DFT-PBE gives Hf3Ta2Nb2N7 [R3m] a density of 12.55 g/cm³, a mean distance to the nearest neighbour of 2.221 Å, a lattice constant a of 3.166 Å, a lattice constant c of 54.02 Å and a mean distance from the Hf site to its 6 nearest neighbours of 2.240 Å.

PBE+D3(BJ) predicts that 3R beta-indium sesquiselenide has a formation energy of -0.49 eV per atom. Experiment gives In2Se3 (phase not stated) a formation enthalpy of -345.6 kJ/mol (298 K).

DFT-PBE predicts that MgGe2O5 [Cmcm] has a density of 4.691 g/cm³, a mean distance to the nearest neighbour of 1.886 Å, a lattice constant a of 3.661 Å, a lattice constant b of 9.817 Å, a lattice constant c of 9.832 Å and a mean distance from the Ge site to its 6 nearest neighbours of 1.948 Å.

DFT-PBEsol gives MgY2Ge2 [P4/mbm] (under biaxial strain of +3% in the (100) plane) a lattice constant c of 4.315 Å, a density of 5.107 g/cm³, a mean distance to the nearest neighbour of 2.760 Å, a shortest distance from Mg to its first shell of neighbours of 2.804 Å, a longest distance from Mg to its first shell of neighbours of 2.933 Å and a strain normal to the (100) plane of -1.978 %.

DFT-r2SCAN gives SnSiGe2 [P-4m2] (under biaxial strain of +1.5% in the (100) plane) a density of states within about 0.2 eV of the Fermi level of 0.017 states/eV per atom.

DFT (LDA) gives SiSn [P63/mmc] a formation energy of 0.32 eV per atom.

HSE06@PBE predicts that wurtzite indium monophosphide [P63mc] (under biaxial strain of -1% in the (11-20) plane) has a theoretical smallest direct gap of 1.477 eV. When InP (P63mc) is measured, the band gap is 1.42 eV (nanostructure, 300 K, photoluminescence).

DFT-PBEsol predicts that Sr2ZrRuO6 [I4/m] has a density of 6.002 g/cm³, a mean distance to the nearest neighbour of 2.111 Å, a lattice constant a of 5.634 Å, a lattice constant c of 8.078 Å and a mean distance from the Ru site to its 6 nearest neighbours of 1.972 Å.

PET-OMAD-S (machine-learned potential) gives ZrMo5N6 [C2/m] a volume of 10.1 Å³ per atom.

MACE-MPA-0 (machine-learned potential) gives CoNi3Si8 [Cmmm] (+1% equibiaxial strain in (001), other strain components zero) an energy relative to the unstrained cell of 3.134 meV/atom and a mean in-plane stress, positive in tension of 3.627 GPa.

rev-vdW-DF2 predicts that Ge2SbGaTe5 [P3m1] (under biaxial strain of -0.75% in the (0001) plane) has a lattice constant a of 4.161 Å, a lattice constant c of 16.86 Å, a density of 6.402 g/cm³, a mean distance to the nearest neighbour of 2.918 Å, a shortest distance from Te to its first shell of neighbours of 2.774 Å and a longest distance from Te to its first shell of neighbours of 3.179 Å.

PET-MAD-S 1.6 (machine-learned potential) predicts that HfZrTi2N4 [Cm] has a lowest optical phonon at the zone centre (negative if imaginary) of 141.2 cm⁻¹.